Ba2SnTiSe6 [Pmm2] / PW91 / calculated band-gap energy 0.00 eV
BC2N [Pmm2] / GGA-PBEsol / calculated band-gap energy 1.53 eV [expt.: BC2N (phase not stated): band gap 2.0 eV]
HfSiO4 [P-4m2] / r²SCAN / calculated band-gap energy 3.01 eV [expt.: HfSiO4 (amorphous): band gap 6.0 eV]
O6PbSrTiZr [Pmm2, no. 25], uniaxial strain ε = -1.5% along [001] / DFT-LDA / calculated band-gap energy 2.36 eV
Pb3SeTe4Zn2 [C2/m, no. 12], uniaxial strain ε = +1.6% along [100] / HSE03 / calculated band-gap energy 0.69 eV
Ag3Co [Pmm2, no. 25], uniaxial strain ε = -3% along [100] / PW91 / calculated band-gap energy 0.00 eV
HfSeTe [P3m1, no. 156], at a pressure of 2 GPa / PBE+D3(BJ) / calculated band-gap energy 0.00 eV
LaO3Y [P-3m1, no. 164], +3.6% equibiaxial strain in (0001), other strain components zero / DFT-LDA / calculated band-gap energy 3.48 eV
wurtzite MgTe [P63mc, no. 186] / BLYP / calculated band-gap energy 2.29 eV [expt.: band gap 3.49 eV (β, wurtzite, direct)]
ordered WS0.75SeTe0.25 [P3m1, no. 156] / HSE03 / calculated band-gap energy 0.81 eV
O2Zr [Pca21, no. 29] / GGA-PBE / calculated band-gap energy 3.86 eV [expt.: O2Zr (phase not stated): band gap 5.6 eV (nominal reported gap)]
FeIrReTi [P4mm, no. 99], fixed TiReFeCo cell / DFT-LDA / calculated band-gap energy 0.00 eV
YSc2InN4 [I-4m2] / HSE03 / calculated band-gap energy 1.57 eV
ordered In0.4Ga0.6P0.4As0.6 [Imm2, no. 44] / vdW-DF-cx (remark: doubtful: the gap is so narrow that the bands may be crossed or inverted) / calculated band-gap energy 0.11 eV
PbZnTe2 [R3m] / HSE06@PBE / calculated band-gap energy 0.74 eV
C4NiSc3 [Immm, no. 71] / r²SCAN / calculated band-gap energy 0.00 eV [expt.: band gap 0 eV (a metal, no gap)]
Ge2Pd3RuSi2 [Pm, no. 6] / GGA-PBE / calculated band-gap energy 0.00 eV
ordered WS0.5Se1.5 [P3m1, no. 156], uniaxial strain ε = +0.75% along [1-100] / HSE / calculated band-gap energy 1.38 eV
BiN3Sc2 [Immm, no. 71] / HSE / calculated band-gap energy 1.17 eV
TlSe-type In0.5Ga0.5Se [I4/mcm, no. 140], -4.5% equibiaxial strain in (100), other strain components zero / mBJ / calculated band-gap energy 0.00 eV
BiKO6Zr2 [Pmm2, no. 25], at a pressure of 2.5 GPa / GGA-PBE / calculated band-gap energy 3.36 eV
ordered Cs0.5Rb0.5BiF4 [P2/m, no. 10], (010) in-plane biaxial strain of +1% / DFT-LDA / calculated band-gap energy 4.41 eV
BaSrP4O12 [P2/m], +2.25% shear strain between [100] and [010] / HSE06@PBE / calculated band-gap energy 7.04 eV
Al2GaAs3 [I-4m2], +3% biaxial strain in the (110) plane / HSE06@PBE / calculated band-gap energy 1.68 eV
Ga2InO6Sc [P3m1, no. 156], (0001) in-plane biaxial strain of -0.5% / GGA-PBEsol / calculated band-gap energy 2.01 eV
NaCl-type InTe, (001) in-plane biaxial strain of -2.4% / GGA-PBEsol / calculated band-gap energy 0.00 eV [expt.: unstrained InTe (tetragonal TlSe-type, I4/mcm): band gap 0.4 eV (77 K, scanning tunnelling spectroscopy)]
AgLaSTe [P21/c, no. 14] / DFT-LDA / calculated band-gap energy 0.51 eV
B35 FeGe, ferromagnetic / GGA-PBEsol / calculated band-gap energy 0.00 eV [expt.: FeGe (hexagonal kagome (CoSn type), P6/mmm): band gap 0 eV (metallic, no gap)]
AlLu2O6Sc [P4/mmm, no. 123], fixed La2ScAlO6 cell / GGA-PBE / calculated band-gap energy 2.23 eV
Ge2O8SiZr [Pmmm, no. 47] / HSE / calculated band-gap energy 2.90 eV
wurtzite GaN / DFT-LDA / calculated band-gap energy 1.97 eV [expt.: band gap 3.4 eV (bulk)]
SSeW, free-standing 2D crystal / HSEsol / calculated band-gap energy 2.39 eV